F11Li3Ni5O (#1) / r2SCAN+U / calculated energy gap 3.16 eV
CsIrHBr6 (P1) / DFT-HSE06 / calculated energy gap 0.98 eV
Ba3N6NpTh2 (#12) / DFT-HSE06 / calculated energy gap 0.00 eV
CScTeY (#164) / DFT-HSE06 / calculated energy gap 0.00 eV
Tl2AgFeF6 (R-3) / DFT-HSE06 / calculated energy gap 3.60 eV
Co4B6O13 (I-43m) / DFT-HSE06 / calculated energy gap 4.77 eV
Ta6Mo (R-3m) / DFT-r2SCAN / calculated energy gap 0.00 eV
F2OSn (#4) / DFT-HSE06 / calculated energy gap 3.15 eV
AgO11P3V2 (#15) / DFT-HSE06 / calculated energy gap 2.89 eV
Ag4Ni3O10Sb2 (#12) / DFT-HSE06 / calculated energy gap 2.04 eV
AgO3Te (#11) / GW (G₀W₀@r2SCAN) / calculated energy gap 2.86 eV
AlCa4P (#13) / DFT-r2SCAN / calculated energy gap 0.00 eV
FeHLiO7P2 (#2) / r2SCAN+U / calculated energy gap 3.62 eV
Ni2O8Rh3 (#12) / r2SCAN+U / calculated energy gap 0.00 eV
K2LiCuCl6 (P21/c) / DFT-HSE06 / calculated energy gap 1.48 eV
monoclinic B12H12Na2 / DFT-HSE06 / calculated energy gap 6.76 eV
C8H7BrN2 (P21/c) / DFT-HSE06 / calculated energy gap 3.81 eV
alpha-LiMgP / DFT-HSE06 / calculated energy gap 2.16 eV [measured: band gap 2.3 eV (cubic MgAgAs type (C1b, half-Heusler), powder, 300 K, UV-Vis diffuse reflectance)]
HfNb3Ti2 (#2) / DFT-r2SCAN / calculated energy gap 0.00 eV
Pd7Pt2Sr3 (#166) / DFT-r2SCAN / calculated energy gap 0.00 eV
CsGaH3 (#2) / DFT-HSE06 / calculated energy gap 4.12 eV
I2Pb2Po (#166) / DFT-HSE06 / calculated energy gap 1.71 eV
Ba2Cr2CsH11 (#139) / DFT-HSE06 / calculated energy gap 4.57 eV
CsNaAsH (P3m1) / DFT-HSE06 / calculated energy gap 1.69 eV